Computed values

Crystal  Symmetry  Case  Method  Volume per atom [Å³/atom]  lab value
Hg2Zn3Te5  I-4m2  +1.5% biaxial strain in the (001) plane  rev-vdW-DF2  31.9  -
LaB<sub>6</sub>  Pm-3m  -  DFT (r2SCAN)  10.2  volume = 10.26 Å³/atom (diffraction)
Li<sub>5</sub>HF<sub>4</sub>  R-3m  (0001) biaxial strain, ε = +1.5%  hybrid DFT (HSE06)  8.3  -
wurtzite AlAs  -  ε_[0001] = -2%, uniaxial  PBEsol+D3  22.7  unstrained AlAs (F-43m): volume = 22.67 Å³/atom (diffraction)
Sc3O  P6322  -  MACE-MPA-0 (machine-learned potential)  17.8  -
Pb3SnS4  Cmmm  at 3 GPa  DFT (LDA)  23.1  -
YRuO3  Pnma  -  DFT-PBEsol  11.2  -
InGa3N2As2  R3m  -  DFT-PBEsol  17.7  -